DFT results

We ran PBEsol on Sc3Sb2Se (space group Immm) (-1.2% uniaxial strain along [100]) (remark: without LO-TO splitting) and found that its highest phonon wavenumber at q = 0 (without LO–TO splitting) is 249 cm⁻¹.
We ran PBEsol on SnZnAu2Sr (space group I-4m2) and found that its theoretical VBM–CBM gap is 0.00 eV.
When PdK2Cl4 (space group P4/mmm) is calculated with AM05 (remark: doubtful), the hole effective mass (harmonic mean over directions) is 2.862 mₑ.
Experiment gives Ge (Fd-3m) a volume of 22.63 Å³/atom (diffraction). When hexagonal-diamond Ge (space group P6_3/mmc) is calculated with MS2, the volume per atom is 23.0 A^3/atom.
As measured, Cs2TeBr6 (Fm-3m) has a bulk modulus of 14 GPa (powder, synchrotron X-ray diffraction to 10.3 GPa in neon). When vacancy-ordered double perovskite Cs2TeBr6 (space group Fm-3m) is calculated with PBEsol, the incompressibility is 12 GPa.
When La2Zn3Al (space group Cm) is calculated with r²SCAN, the electron-phonon resistivity at 300 K is 68.5 μΩ·cm.
We ran BEEF-vdW on GaSb (space group R-3m) (+1% uniaxial strain along [0001]) and found that its volume per atom is 31.2 A^3/atom.
When Ag2LaSrSi2 (space group P-3m1) is calculated with HSE06, the lowest ω_opt(Γ) (< 0 if imaginary) is 81.14 cm⁻¹.
We ran SevenNet-l3i5 (machine-learned potential) on Li6OTe2 (space group P-3m1) and found that its incompressibility is 34 GPa.
Experimentally, unstrained YC2 (I4/mmm) has a volume of 13.95 Å³/atom (diffraction). When tetragonal YC2 (+2% biaxial strain in the (001) plane) is calculated with HSE06, the volume per atom is 14.4 A^3/atom.
We ran PBEsol on MgSrNI (space group P-6m2) and found that its theoretical VBM–CBM gap is 1.54 eV.
When Al3GaSb3As (space group Pmm2) (-0.75% biaxial strain in the (100) plane) is calculated with HSE06, the cell length a is 4.299 angstrom, the unit-cell edge length b is 8.497 angstrom, the unit-cell parameter c is 5.984 angstrom, the crystal density is 4.489 g/cm3, the mean nearest-neighbour distance is 2.561 angstrom and the shortest As–neighbor distance in the first coordination shell is 2.469 angstrom.
When Sr4TeSe3 (space group P4/mmm) is calculated with r²SCAN, the lowest ω_opt(Γ) (< 0 if imaginary) is 44.22 cm⁻¹, the one-third of the trace of the high-frequency dielectric tensor is 4.867, the direction-averaged n(0) is 2.206 and the birefringence Δn (ne − no) is -0.007.
We ran PBE0 on HgBe4S5 (space group I-4m2) (-2% uniaxial strain along [110]) and found that its theoretical minimum direct band gap is 3.792 eV.
We ran r²SCAN on Ga2CdO4 (space group Imma) and found that its hole effective mass (harmonic mean over directions) is 1.224 mₑ and its highest phonon frequency at q = 0 for the cell used in the calculation is 688.5 cm⁻¹.
When Cd2Ge2As3P (space group C2) is calculated with PET-MAD-S 1.6 (machine-learned potential), the formation enthalpy is -0.15 eV/atom.
When SnGeC4 (space group P3m1) is calculated with HSE06, the near-Fermi-level density of states (DOS, window half-width ≈ 0.4 eV) is 0.134 states/eV per atom.
As measured, AuNaF4 (I4/mcm) has a volume of 13.90 Å³/atom (diffraction). We ran r²SCAN on AuNaF4 (space group C2/m) and found that its volume per atom is 15.2 A^3/atom.
We ran HISS+SOC on PbSrSO6 (space group P312) and found that its theoretical VBM–CBM gap is 4.30 eV.
When PtNi3 (space group R-3m) is calculated with PBEsol+SOC, the near-Fermi-level density of states (DOS, window half-width ≈ 0.2 eV) is 1.671 states/eV per atom, the maximum local spin moment is 0.701 Bohr magnetons and the highest atom-resolved orbital moment mL in absolute value is 0.064 Bohr magnetons.
We ran HSE06 on PtBa4P (space group P2/m) (-0.5% biaxial strain in the (010) plane) and found that its theoretical VBM–CBM gap is 0.00 eV.
We ran PBEsol on CoRuTa (space group P6_3/mmc) (-1.5% uniaxial strain along [0001]) and found that its near-Fermi-level density of states (DOS, window half-width ≈ 0.2 eV) is 0.651 states/eV per atom, its strain energy per atom is 3.932 meV per atom and its uniaxial normal stress (compression negative) is -6.429 GPa.
When InAg2Au (space group I4/mmm) is calculated with AM05, the formation enthalpy is -0.12 eV/atom.
When TiSSe (space group P3m1) is calculated with LDA, the near-Fermi-level density of states (DOS, window half-width ≈ 0.4 eV) is 0.547 states/eV per atom.
When chalcopyrite GaCuTe2 (space group I-42d) (+3% uniaxial strain along [110]) is calculated with PBEsol (remark: without LO-TO splitting), the highest phonon wavenumber at q = 0 (without LO–TO splitting) is 204 cm⁻¹.
We ran PET-OMat-S (machine-learned potential) on GaV3N (space group Cmcm) and found that its highest phonon frequency at q = 0 for the cell used in the calculation is 632.1 cm⁻¹.
When Ga2In2PAs3 (space group P3m1) is calculated with LDA, the lowest ω_opt(Γ) (< 0 if imaginary) is 38.26 cm⁻¹.
When Ga2Ag2SSe3 (space group R3m) is calculated with r2SCAN+D3(BJ), the crystal density is 5.773 g/cm3, the mean nearest-neighbour distance is 2.487 angstrom, the cell length a is 3.651 angstrom, the unit-cell parameter c is 46.66 angstrom and the avg. NN distance at the Ag site (4 neighbors) is 2.618 angstrom.
We ran r²SCAN on BaLi2AlS4 (space group I222) and found that its volume per atom is 22.5 A^3/atom.
Experimentally, unstrained SiO2 (C2/c) has a volume of 11.38 Å³/atom (diffraction). When coesite (SiO2) (-0.5% biaxial strain in the (010) plane) is calculated with Vashishta (force field), the volume per atom is 11.7 A^3/atom.
We ran HSE06 on cubic perovskite NbBaO3 (at 15 GPa) and found that its near-Fermi-level density of states (DOS, window half-width ≈ 0.2 eV) is 0.161 states/eV per atom.
When TaMg2N3 (space group C2/m) is calculated with PBEsol, the incompressibility is 194 GPa.